Simulation summary

- MgCN2 [R-3m], -1% uniaxial strain along [0001]: GW (G₀W₀@PBE) calculated band gap 6.22 eV
- IrIn2BiO8 [Cmmm]: PBEsol magnetization M 0.13 Bohr magnetons per atom
- Mo2Ga2C [P63/mmc]: PET-OMAD-S (machine-learned potential) bulk modulus K 136 GPa [experimental value: bulk modulus 139 GPa (synchrotron X-ray diffraction in a diamond anvil cell)]
- CdSiCl6 [R-3, no. 148]: PBEsol elastic modulus C33 74.78 GPa, elastic modulus C44 20.02 GPa, isotropic Poisson ratio (VRH) 0.269, aggregate compressional wave velocity V_P 4.092 km s⁻¹, polycrystalline shear wave velocity 2.301 km s⁻¹, Debye temperature Θ_D from the average sound velocity 273.5 K
- YTi3N4 [P63/mmc, no. 194]: PBEsol formation enthalpy -1.82 eV atom⁻¹
- CPb3 [Pmmn, no. 59]: r2SCAN volumetric mass density 9.077 g/cm^3, average distance from each atom to its closest neighbor 2.283 angstrom, lattice parameter a 3.627 angstrom, lattice parameter b 8.279 angstrom, c-axis length 7.721 angstrom, avg. NN distance at the C site (4 neighbors) 2.294 angstrom
- BaMn2PSb [I4mm, no. 107]: PBEsol magnetization M 0.68 Bohr magnetons per atom
- face-centered cubic Rn: r2SCAN+D3(BJ) (remark: doubtful) hole effective mass m_h* harmonically averaged over directions 1.166 m₀
- FeCo2Pd [P3m1, no. 156]: HSE06 DOS near E_F (about ±0.2 eV) 0.407 states/eV per atom, spin polarization near the Fermi level -45.87 %, largest local magnetic moment (spin contribution) 3.229 μB
- HfAu4 [I4/m, no. 87]: LDA (remark: doubtful: it includes the strain energy of another functional's geometry) formation enthalpy -0.45 eV atom⁻¹
- Ti4AlGaC2 [P-6m2, no. 187]: PBEsol atomic volume 13.5 A^3/atom
- KMnVF6 [P312]: r2SCAN lattice parameter a 5.461 angstrom, c-axis length 5.545 angstrom, volumetric mass density 3.002 g/cm^3, average distance from each atom to its closest neighbor 2.048 angstrom
- Fr2AsOF5 [I4mm, no. 107]: r2SCAN+D4 ε_s 5.1
- C18H10F2N2O4 [P-1, no. 2]: r2SCAN+D3(BJ) formation enthalpy -0.31 eV atom⁻¹
- Ca3Cu2Hg2P4 [P-3m1, no. 164]: evGW0@r2SCAN (remark: doubtful) calculated smallest direct gap 0.667 eV
- CaYCo2Si [Imm2, no. 44], with the lattice vectors of CaYCo2Ga: r2SCAN Debye temperature Θ_D from the average sound velocity 319.6 K